{"compound": "Cs2CdGe3Se8", "space_group": "P212121", "method": "vdW-DF-cx", "formation energy from the elements [eV atom⁻¹]": -0.62}
{"compound": "LaRu4P12", "space_group": "Im-3", "method": "revPBE+D3", "bulk modulus B_0 [GPa]": 186, "lab value": "bulk modulus 172 GPa (filled skutterudite)"}
{"compound": "TbN (terbium nitride)", "space_group": "Fm-3m", "method": "PBE", "bulk modulus B_0 [GPa]": 159, "lab value": "bulk modulus 176 GPa (high-pressure X-ray powder diffraction to 43 GPa)"}
{"compound": "α-VIr", "space_group": "Cmmm", "method": "OFR2", "cell parameter a [angstrom]": 5.742, "unit cell dimension b [angstrom]": 6.698, "lattice parameter c [angstrom]": 2.795, "lab value": "a = 5.791, b = 6.756, c = 2.796 Å (diffraction, on the paper's own axes)"}
{"compound": "α-tin monosulfide", "method": "optB88-vdW", "formation energy from the elements [eV atom⁻¹]": -0.56, "lab value": "formation enthalpy -100 kJ/mol"}
{"compound": "CrP4 (chromium tetraphosphide)", "space_group": "C2/c", "method": "MS2", "formation energy from the elements [eV atom⁻¹]": -0.31}
{"compound": "KAg11V4O16", "space_group": "Pbca", "method": "LDA", "formation energy from the elements [eV atom⁻¹]": -1.36}
{"compound": "calcite-type iron carbonate", "method": "r²SCAN+rVV10", "bulk modulus B_0 [GPa]": 131, "lab value": "bulk modulus 117 GPa (calcite structure, powder, 300 K, high-pressure XRD)"}
{"compound": "Ca2Ge (dicalcium germanide)", "space_group": "Pnma", "method": "r²SCAN-L", "cell parameter a [angstrom]": 7.636, "unit cell dimension b [angstrom]": 4.807, "lattice parameter c [angstrom]": 8.978, "lab value": "a = 7.734, b = 4.834, c = 9.069 Å (diffraction, on the paper's own axes)"}
{"compound": "Cr2N (dichromium nitride)", "space_group": "P-31m", "method": "r2SCAN", "cell volume per atom [Å3/atom]": 10.3, "lab value": "volume 9.97 Å³/atom (diffraction)"}
{"compound": "zinc-blende mercury selenide", "method": "optB86b-vdW", "formation energy from the elements [eV atom⁻¹]": -0.13, "lab value": "formation enthalpy -0.311 eV/atom (α, 298.15 K, third-law evaluation, gas flow vapour pressure)"}
{"compound": "wakefieldite-(Nd) (neodymium vanadate)", "method": "vdW-DF-cx", "remark": "4f levels left out", "calculated direct gap E_g^dir [eV]": 2.96, "lab value": "optical gap 3.72 eV (zircon, single crystal, 298 K, direct, from Urbach-edge fit, optical absorption)"}
{"compound": "rutile magnesium fluoride", "method": "LDA", "cell parameter a [angstrom]": 4.555, "lattice parameter c [angstrom]": 3.012, "lab value": "a = 4.621, c = 3.05 Å (sellaite, rutile type, 291 K, X-ray diffraction)"}
{"compound": "KBO2", "space_group": "R-3c", "method": "HSE06", "cell parameter a [angstrom]": 12.744, "lattice parameter c [angstrom]": 7.395, "lab value": "a = 12.79, c = 7.33 Å"}
{"compound": "IrAs3", "space_group": "Im-3", "method": "BLYP", "cell volume per atom [Å3/atom]": 20.9, "lab value": "volume 18.97 Å³/atom (diffraction)"}
{"compound": "chalcopyrite copper aluminum diselenide", "space_group": "I-42d", "method": "HSE06", "calculated direct gap E_g^dir [eV]": 2.28, "lab value": "band gap 2.67 eV (direct)"}
{"compound": "Laves phase RbBi2", "method": "LDA", "cell volume per atom [Å3/atom]": 34.3}
{"compound": "delta-erbium(III) sulfide", "method": "optB88-vdW", "remark": "4f levels left out", "calculated band gap E_g [eV]": 1.46, "lab value": "band gap 2.58 eV (monoclinic, single crystal)"}
{"compound": "cadmium ferrite (CdFe2O4)", "method": "optB88-vdW", "spin moment per Fe atom [μB]": 3.58}
{"compound": "1T-NiTe2", "space_group": "P-3m1", "method": "vdW-DF2", "cell volume per atom [Å3/atom]": 27.0, "lab value": "volume 22.94 Å³/atom (diffraction)"}
{"compound": "Ag3PO4", "space_group": "P-43n", "method": "SCAN", "cell volume per atom [Å3/atom]": 13.5, "lab value": "volume 13.68 Å³/atom (diffraction)"}
{"compound": "chalcopyrite copper gallium sulfide", "system": "on the r2SCAN structure", "method": "B3LYP", "calculated direct gap E_g^dir [eV]": 2.41, "lab value": "band gap 2.49 eV"}
{"compound": "HgF (mercurous fluoride)", "space_group": "I4/mmm", "method": "r²SCAN-L", "cell volume per atom [Å3/atom]": 18.9, "lab value": "volume 18.25 Å³/atom (diffraction)"}
{"compound": "rock-salt potassium bromide", "method": "r²SCAN+D3", "cell volume per atom [Å3/atom]": 35.1, "lab value": "volume 35.94 Å³/atom (diffraction)"}
{"compound": "Fe2(SeO3)3 (ferric selenite)", "space_group": "P63/m", "method": "PBE", "cell parameter a [angstrom]": 8.145, "lattice parameter c [angstrom]": 7.487, "lab value": "a = 7.872, c = 7.326 Å (single crystal, single-crystal X-ray diffraction)"}
{"compound": "Mg2GeSe4", "space_group": "Pnma", "method": "optB86b-vdW", "cell parameter a [angstrom]": 13.495, "unit cell dimension b [angstrom]": 7.849, "lattice parameter c [angstrom]": 6.356}
{"compound": "wurtzite BeO", "space_group": "P63mc", "method": "revPBE+D3", "remark": "the highest of several in any direction", "LO(Γ) frequency [cm^-1]": 1100, "lab value": "zone-centre LO phonon 1097 cm⁻¹ (wurtzite (bromellite), E1)"}
{"compound": "Mg3Cd", "space_group": "P63/mmc", "method": "rev-vdW-DF2", "cell volume per atom [Å3/atom]": 21.6}
{"compound": "CeMoO4Cl", "space_group": "Pc", "method": "MS2", "calculated band gap E_g [eV]": 0.68}
{"compound": "zircon erbium orthovanadate", "method": "MS2", "formation energy from the elements [eV atom⁻¹]": -3.11}
{"compound": "delafossite copper indium oxide", "space_group": "R-3m", "method": "revTPSS", "cell volume per atom [Å3/atom]": 13.8, "lab value": "volume 13.60 Å³/atom (diffraction)"}
{"compound": "rock-salt barium telluride", "method": "PBEsol", "formation energy from the elements [eV atom⁻¹]": -1.79, "lab value": "formation enthalpy -64.4 kcal/mol (298 K)"}